Calculated properties

Calculations on WVN2 (P-6m2) with GGA-PBE yield a D(E) averaged from about 0.2 eV below to about 0.2 eV above EF of 0.477 states/eV per atom and a Fermi-surface average of vF of 4.453 10⁵ m/s.
With GGA-PBE, we obtain for B1 ScS (+2.25% uniaxial strain along [110], other dimensions held) a D(E) averaged from about 0.2 eV below to about 0.2 eV above EF of 0.560 states/eV per atom, a Fermi-surface average of vF of 6.864 10⁵ m/s, a direction-averaged Drude plasma frequency of 6.357 eV, a ρ × λ (directional average) of 8.862 10⁻¹⁶ Ω m², a strain energy per atom of 4.448 meV atom⁻¹ and a stress along the uniaxial loading direction (positive for tension) of 3.612 GPa.
Calculations on SrZn5 (P6/mmm) (on the lattice of LaZn5) with optB88-vdW yield a D(E) averaged from about 0.2 eV below to about 0.2 eV above EF of 0.381 states/eV per atom.
Calculations on LaB6 (Pm-3m) (+3% uniaxial strain along [001]) with r²SCAN yield a D(E) averaged from about 0.2 eV below to about 0.2 eV above EF of 0.132 states/eV per atom, a strain energy per atom of 13.21 meV atom⁻¹ and a stress along the uniaxial loading direction (positive for tension) of 13.49 GPa.
Calculations on Cu3Au-type HfIr3 (+1.2% biaxial strain in the (001) plane) with GGA-PBEsol yield a D(E) averaged from about 0.2 eV below to about 0.2 eV above EF of 0.682 states/eV per atom, a Fermi-surface average of vF of 5.075 10⁵ m/s, a direction-averaged Drude plasma frequency of 6.099 eV, an in-plane Drude plasma frequency of 6.013 eV, an intraband plasma frequency ωp (E ∥ c) of 6.266 eV and a ρ × λ (directional average) of 7.911 10⁻¹⁶ Ω m².
With GGA-PBEsol, we obtain for B2 CoAl (Pm-3m) (-0.8% biaxial strain in the (001) plane) a D(E) averaged from about 0.2 eV below to about 0.2 eV above EF of 0.416 states/eV per atom, a Fermi-surface average of vF of 3.236 10⁵ m/s, a direction-averaged Drude plasma frequency of 4.028 eV, an in-plane Drude plasma frequency of 3.954 eV, an intraband plasma frequency ωp (E ∥ c) of 4.172 eV and a ρ × λ (directional average) of 17.22 10⁻¹⁶ Ω m².
With GGA-PBE, we obtain for CsCl-type ScCu (on the lattice of ScPt) a D(E) averaged from about 0.2 eV below to about 0.2 eV above EF of 0.689 states/eV per atom.
Calculations on ScP2 (P6/mmm) with revPBE yield a D(E) averaged from about 0.2 eV below to about 0.2 eV above EF of 0.476 states/eV per atom and a Fermi-surface average of vF of 8.134 10⁵ m/s.
Experimentally, Pt (Fm-3m) at ambient pressure has a plasma energy of 5.15 eV (Drude fit by eye to infrared optical constants). Calculations on Pt (at 20 GPa) with GGA-PBE yield a D(E) averaged from about 0.2 eV below to about 0.2 eV above EF of 1.610 states/eV per atom, a Fermi-surface average of vF of 4.754 10⁵ m/s, a direction-averaged Drude plasma frequency of 9.472 eV and a ρ × λ (directional average) of 3.313 10⁻¹⁶ Ω m².
Calculations on LuAuGe (P6_3mc) (at 8 GPa) with RPBE (remark: doubtful) yield a D(E) averaged from about 0.2 eV below to about 0.2 eV above EF of 0.135 states/eV per atom.
Calculations on α-Pt2Si (at 2.5 GPa) with GGA-PBEsol yield a D(E) averaged from about 0.2 eV below to about 0.2 eV above EF of 0.250 states/eV per atom, a Fermi-surface average of vF of 10.48 10⁵ m/s, a Hill-averaged shear modulus GH of 70.88 GPa, an aggregate Young's modulus Y (VRH) of 193.8 GPa, a C11 of 329.9 GPa and a C12 of 229.3 GPa.
As measured, In (I4/mmm) has a plasma energy of 10.9 eV (unrestricted Drude plus two-Lorentz fit). With GGA-PBEsol, we obtain for In (Cmce) a D(E) averaged from about 0.2 eV below to about 0.2 eV above EF of 0.250 states/eV per atom, a Fermi-surface average of vF of 7.123 10⁵ m/s, a direction-averaged Drude plasma frequency of 5.053 eV and a ρ × λ (directional average) of 22.95 10⁻¹⁶ Ω m².
Calculations on PtCuAl (P3m1) with GGA-PBEsol yield a D(E) averaged from about 0.2 eV below to about 0.2 eV above EF of 0.450 states/eV per atom, a Fermi-surface average of vF of 6.961 10⁵ m/s, a Hill-averaged shear modulus GH of 59.67 GPa, an aggregate Young's modulus Y (VRH) of 160.3 GPa, a C11 of 239.6 GPa and a C12 of 128.0 GPa.
With GGA-PBEsol, we obtain for γ-TiAl (at 8 GPa) a D(E) averaged from about 0.2 eV below to about 0.2 eV above EF of 0.872 states/eV per atom, a Fermi-surface average of vF of 3.800 10⁵ m/s, a direction-averaged Drude plasma frequency of 5.149 eV, an in-plane Drude plasma frequency of 5.318 eV, an intraband plasma frequency ωp (E ∥ c) of 4.793 eV and a ρ × λ (directional average) of 8.197 10⁻¹⁶ Ω m².
With GGA-PBE, we obtain for Mo2AsP (P-6m2) (on the lattice of Ta2AsP) a D(E) averaged from about 0.2 eV below to about 0.2 eV above EF of 0.524 states/eV per atom and a Fermi-surface average of vF of 4.915 10⁵ m/s.
With LDA, we obtain for NiAs-type CoAs a D(E) averaged from about 0.2 eV below to about 0.2 eV above EF of 0.612 states/eV per atom and a Fermi-surface average of vF of 4.787 10⁵ m/s.